compound	symmetry	case	theory	remark	result	experiment
ordered TaAs0.5P0.5	P-6m2	-	PBEsol	doubtful	electron-phonon resistivity at 300 K 20.6 micro-ohm cm	-
LaScO3	P-6m2	-	PBEsol	-	cell volume per atom 18.3 A^3/atom	LaScO3 (Pnma): volume 13.31 Å³/atom (diffraction)
GaYN2	P3m1	-	PBE	-	electron band mass 0.14 mₑ	-
fluorite-type SrF2	-	+0.75% (110) biaxial strain	PET-OMAD-S (machine-learned potential)	-	elastic strain energy 0.717 meV atom⁻¹; mean in-plane stress σ∥ (positive = tensile) 0.943 GPa	-
CaGaC	P4/nmm	-	r²SCAN+D3(BJ)	-	near-Fermi-level density of states (DOS, window half-width ≈ 0.2 eV) 0.754 states/eV per atom	-
rock-salt SnSe	Fm-3m	-	PBEsol	doubtful	Gruneisen gamma at room temperature 2.353	-
L12 Al3Sc	-	-	PW91	-	Poisson's ratio (Hill) 0.192; polycrystalline longitudinal elastic wave velocity vl 7.576 km s⁻¹; transverse sound velocity vt of the polycrystalline aggregate 4.676 km s⁻¹; Debye temperature (elastic) 593.4 K	Poisson's ratio 0.201
ordered Sc0.5In0.5N	R3m	-	PBEsol	-	static relative permittivity 12.7	-
GeC	R-3m	-1.2% (0001) biaxial strain	PBE+D3(BJ)	-	calculated minimum direct band gap 1.852 eV	-
Al	-	-0.75% (001) biaxial strain	PBE	-	in-plane ρλ product 5.051 10⁻¹⁶ Ω m²; ρλ along the c-axis 4.959 10⁻¹⁶ Ω m²	-
GeSi2	P3m1	-	PBEsol	-	elastic stiffness constant C33 181.2 GPa; elastic stiffness constant C44 53.16 GPa; Poisson's ratio (Hill) 0.219; empirically estimated Vickers hardness 8.927 GPa; polycrystalline longitudinal elastic wave velocity vl 6.934 km s⁻¹; transverse sound velocity vt of the polycrystalline aggregate 4.157 km s⁻¹	-
akimotoite (MgSiO3)	R-3	at 9 gigapascals	PBEsol	without LO-TO splitting	maximum zone-center phonon frequency (no LO-TO splitting) 816 cm^-1	MgSiO3 (R-3) at ambient pressure: highest zone-centre phonon 802 cm⁻¹ (powder, 293 K, Raman spectroscopy)
Lu	P63/mmc	at 1 GPa	PBEsol	-	relative volume change -1.887 %	-
NbIr	Pmma	-	PBEsol+SOC	-	calculated bandgap 0.00 eV	NbIr (phase not stated): band gap 0 eV (a metal, no gap)
WRb3	Fm-3m	-	r2SCAN	doubtful	near-Fermi-level density of states (DOS, window half-width ≈ 0.4 eV) 2.300 states/eV per atom	-
LuC2	I4/mmm	lattice fixed to that of YC2	PBEsol	-	mean nearest-neighbour distance 1.681 Å; average Lu-site bond length (10 nearest neighbors) 2.600 Å	-
dhcp Au	-	-	PBEsol	-	near-Fermi-level density of states (DOS, window half-width ≈ 0.2 eV) 0.292 states/eV per atom; ⟨vF⟩ 13.03 10⁵ m/s; Voigt–Reuss–Hill shear modulus 27.48 GPa; E_VRH 78.39 GPa; elastic stiffness constant C11 227.3 GPa; elastic stiffness constant C12 170.2 GPa	Au (fcc, Fm-3m): shear modulus 28 GPa (polycrystal), Young's modulus 82.7 GPa
AlN	-	+1% (0001) biaxial strain	r2SCAN	-	electron band mass 0.31 mₑ	-
AuCs	Pm-3m	-1.2% axial strain in the [001] direction	PBE	-	direction-averaged hole mass mh (harmonic mean) 0.148 mₑ	-
fluorite-type NbH2	Fm-3m	+2.4% uniaxial strain along [001], other dimensions held	PBEsol	-	electron-phonon resistivity at 300 K 12.5 micro-ohm cm	-
AlCu	Pmmn	lattice fixed to that of AgAl	r2SCAN	-	calculated bandgap 0.00 eV	unstrained AlCu (C2/m): band gap 0 eV (metallic, no gap)
AlCuIr2	P4/mmm	-	PET-OMAD-S (machine-learned potential)	-	compression modulus 232 GPa	-
AlYN2	P3m1	+1.5% (0001) biaxial strain	LDA	-	electron band mass 0.25 mₑ	-
WVC2	P-6m2	-	PBEsol	-	compression modulus 290 GPa	-